Calculations on a sheet of WS2 with LDA yield an EA of 3.9 eV.

With r²SCAN+D3(BJ), we obtain for Al3As2Sb [Imm2] (+2% biaxial strain in the (001) plane, other dimensions held) a calculated min. direct gap of 1.445 eV.

Calculations on Pb5Se2Te3 [C2/m] (biaxial ε∥ = +1%, (001) plane) with r²SCAN yield a calculated band gap of 0.7 eV.

Calculations on HfSe2 [P42/nmc] with MACE-MPA-0 (machine-learned potential) yield a cell volume per atom of 24 Å³/atom.

Calculations on PtCuAl [I4mm] (at 6 GPa) with GGA-PBEsol yield a cell volume per atom of 13 Å³/atom.

With GGA-PBE, we obtain for CdSnCuO3 [Pmm2] (remark: doubtful: it includes the strain energy of another functional's geometry) a ΔHf of -0.8 eV atom⁻¹.

With WC, we obtain for MnTe [P63/mmc] (at 4 GPa) a net magnetic moment μ of 0.8 μB per atom.

Calculations on Nb2VN3 [C2/m] (biaxial ε∥ = +3%, (001) plane) with r²SCAN yield a cell volume per atom of 10 Å³/atom.

With LDA, we obtain for PbSi2C3 [P6_3mc] (biaxial ε∥ = +3%, (11-20) plane) (remark: doubtful: the gap is so narrow that the bands may be crossed or inverted) a calculated band gap of 0.1 eV.

With SevenNet-0 (machine-learned potential), we obtain for Zr3GeO8 [Cm] a cell volume per atom of 14 Å³/atom. In the lab, Zr3GeO8 (I-42m) shows a volume of 10.91 Å³/atom (diffraction).

Calculations on Mn3Ir2Al3 [P-6m2] (uniaxial strain ε = +2% along [0001]) with SevenNet-0 (machine-learned potential) yield a cell volume per atom of 16 Å³/atom.

With PBE+D3(BJ), we obtain for Hf2ZrS6 [R-3] (biaxial ε∥ = +0.75%, (0001) plane) a conduction-band effective mass of 0.61 mₑ.

Calculations on KCuCoF5 [Imma] with PBE+U yield a ΔHf of -2.4 eV atom⁻¹.

With PET-MAD-S 1.6 (machine-learned potential), we obtain for wurtzite ZnS (biaxial ε∥ = -2%, (0001) plane) a softest optical mode frequency at q = 0 (negative if unstable) of 69.79 1/cm.

With LDA, we obtain for FePtB2 [I-4m2] a net magnetic moment μ of 0.2 μB per atom.

Calculations on LiGaS2 [P-3m1] (biaxial ε∥ = +1.5%, (0001) plane) with GGA-PBEsol yield an E(ε) − E(0) of 3.939 meV atom⁻¹ and an average in-plane stress (tensile positive) of 2.651 GPa.

Calculations on ScCu2AlO4 [C2/m] with GGA-PBEsol yield a min. Cu–1NN distance of 1.845 angstrom and a maximum first-shell bond length around copper of 1.846 angstrom.

With GFN1-xTB (tight binding), we obtain for zincblende GaAs (uniaxial strain ε = -0.8% along [110]) a softest optical mode frequency at q = 0 (negative if unstable) of 212.9 1/cm.

Calculations on ScAg2 [I4/mmm] (uniaxial strain ε = +0.5% along [110]) with PET-OMat-S (machine-learned potential) yield an E(ε) − E(0) of 0.173 meV atom⁻¹ and a uniaxial stress σ (positive in tension) of 0.623 GPa.

Calculations on HfO2 [P42/nmc] (+1% uniaxial strain along [001], other dimensions held) with GGA-PBEsol yield a calculated band gap of 4.6 eV. Experiment gives unstrained HfO2 (P21/c) a band gap of 5.9 eV.

With AM05, we obtain for AuNiCd2Pb2 [F222] a cell volume per atom of 21 Å³/atom.

Calculations on AlTaO4 [C2/m] with LAK (remark: doubtful: it includes the strain energy of another functional's geometry) yield an energy relative to the Pbcn phase of 4.66 meV atom⁻¹.

Calculations on TaAl [Cmmm] with PET-OMAD-S (machine-learned potential) (remark: doubtful: it relaxed to a cell whose proportions differ from the given one's by over 8%) yield a cell volume per atom of 16 Å³/atom.

Calculations on HfCo2 [Fd-3m] (biaxial ε∥ = -1.5%, (001) plane) with AM05 yield a net magnetic moment μ of 0.1 μB per atom.